Cs$_4$BeAl$_3$Ti$_3$O$_{16}$As [P1] by r2SCAN => shear modulus 19 GPa, Young's modulus 49 GPa
beryllium aluminate [Pnma], Ne interstitial by the study of a defect (r2SCAN, against HSE06's band edges) => defect's formation energy in mid-gap, under the growth that favours it 5.12 eV, interstitial's formation energy in mid-gap, from its element 5.12 eV
Al$_7$Ru$_5$Si [I4mm] by r2SCAN => volume 13 Å³/atom
calcite-type aluminum orthoborate [R-3c] by HSE06 => volume 8 Å³/atom; vs measured: volume = 7.91 Å³/atom (diffraction)